DFT results

| formula | symmetry | system | functional | remark | result | expt. |
|---|---|---|---|---|---|---|
| RuWO4 | I41md | - | PET-OMAD-S (machine-learned potential) | doubtful: the cell and its end members may not have kept one structure | energy of mixing from RuO2 and WO2 in the P42/mnm structure -127.6 meV/atom | - |
| Cu4Ag4Ge | I4/mmm | - | r2SCAN meta-GGA | - | volume 14.7 Å³ per atom | - |
| YTi2N3 | I4/mmm | at 1.5 GPa | HSE06 hybrid DFT | without LO-TO splitting | top optical phonon 615 cm⁻¹ | - |
| wolframite-type nickel molybdate | P2/c | under biaxial strain of -3% in the (001) plane, other dimensions fixed | HSE06 hybrid DFT | not the ground state; without LO-TO splitting | top optical phonon 933 cm⁻¹ | unstrained NiMoO4 (P2/c): highest zone-centre phonon 852 cm⁻¹ (polycrystal, 295 K, Raman spectroscopy) |